Computed values

- gamma-InSe, -1.6% [11-20] uniaxial strain: PET-OMat-S+D3(BJ) (machine-learned potential) energy difference ΔE with respect to the unstrained lattice 1.227 meV per atom, stress along the uniaxial loading direction (positive for tension) -0.853 GPa
- Hf₃Zr₂N₅ (space group R-3m, #166), (0001)-plane biaxial strain: -0.5%: MACE-MPA-0 (machine-learned potential) average volume per atom 11.8 A^3/atom
- 3C-SiC (space group F-43m, #216): DFT (PBEsol) total energy with respect to the P63mc structure (form 1) 0.71 meV per atom
- w-BAs: HSE06 hybrid DFT computed Eg^dir 3.112 eV [experiment: BAs (zinc blende, F-43m): smallest direct gap = 4.12 eV (300 K, spectroscopic ellipsometry)]
- colquiriite LiCaAlF₆, (0001)-plane biaxial strain: +1%: DFT (PBE) ε⊥ (normal to the (0001) plane) -0.927 %
- TiSiC₂ (space group R3m, #160), (0001)-plane biaxial strain: +2%: r2SCAN meta-GGA static dielectric constant κ 18.0
- MgZn₄S₅ (space group R3m, #160): MACE-MPA-0+D3(BJ) (machine-learned potential) G_VRH 25.69 GPa, Hill Young's modulus EH 68.96 GPa, C11 117.8 GPa, C12 53.97 GPa, C13 45.10 GPa, C33 132.8 GPa
- GeSi₂O₆ (space group C222, #21), +3% [010] uniaxial strain: DFT (PBE) (remark: doubtful) directional harmonic mean hole mass ⟨1/mh*⟩⁻¹ 3.140 m_0